First-principles data

Compound, Space group, Case, Theory, Remark, Result, lab value
monoclinic ZrSn3Se2S6, C2/m, -, PET-MAD-S 1.6+D3(BJ) (machine-learned potential), -, volume 23.7 Å³/atom, -
monoclinic ordered GaP0.2As0.8, Cm, "neutral As monovacancy (VAs) (site 1 of 4), 30-atom supercell", r²SCAN, doubtful, net spin magnetisation per cell 1.002 μB; largest atomic spin magnetic moment 0.127 μB, -
monoclinic Ta3Nb3C5N, Pm, -, MACE-MPA-0 (machine-learned potential), -, volume 12.0 Å³/atom, -
orthorhombic CeSi, Pnma, "(010) slab, t_film = 5.8 Å", PBEsol, -, average nearest-neighbour interatomic distance 2.699 Å; height difference between the highest and lowest nuclei in the film 3.925 Å; minimum interatomic distance 2.386 Å, -
tetragonal Fe3PtPd2, P4/mmm, "(110) slab, t_film = 3.8 Å", PBEsol, doubtful: it includes the strain energy of another functional's geometry, surface formation energy 2.40 J/m², -
rock-salt ScN, Fm-3m, "S atom occupying a N lattice site (SN), 1 of 16 replaced", PBE, -, density of states N(E) averaged over approximately E_F ± 0.4 eV 0.072 states/eV per atom, -
rhombohedral ordered PbS0.5Se0.5, R-3m, "P atom occupying a Se lattice site (PSe), 1 of 7 replaced", PBE, -, theoretical widest band gap in the vicinity of the Fermi level 0.328 eV; theoretical E_gap (HOMO-LUMO) 0.000 eV, "undoped PbS0.5Se0.5 (alloy, Fm-3m): band gap 0.33 eV (300 K)"
orthorhombic InSn, Cmme, "(010) slab, t_film = 6.9 Å", r²SCAN, -, surface formation energy 0.40 J/m², -
chalcopyrite AgGaS2, -, "neutral Ga monovacancy (VGa), 32-atom supercell", PBEsol+D3(BJ), doubtful, net spin magnetisation per cell 0.194 μB; largest atomic spin magnetic moment 0.027 μB, -
tetragonal Ba2SnO4, I4/mmm, "(001) slab, t_film = 20.2 Å", r²SCAN+rVV10, doubtful: it includes the strain energy of another functional's geometry, surface formation energy 0.69 J/m², -
GeCSi8, P1, -, LDA, doubtful: it includes the strain energy of another functional's geometry, "energy of mixing ΔE_mix (reference states: GeSi4 and CSi4, both in space group Cm) 51.29 meV/atom", -
orthorhombic WSiGe, Cmmm, "As atom occupying a Si lattice site (AsSi), 1 of 12 replaced", PBE, doubtful: it includes the strain energy of another functional's geometry, ΔE_sub 0.99 eV, -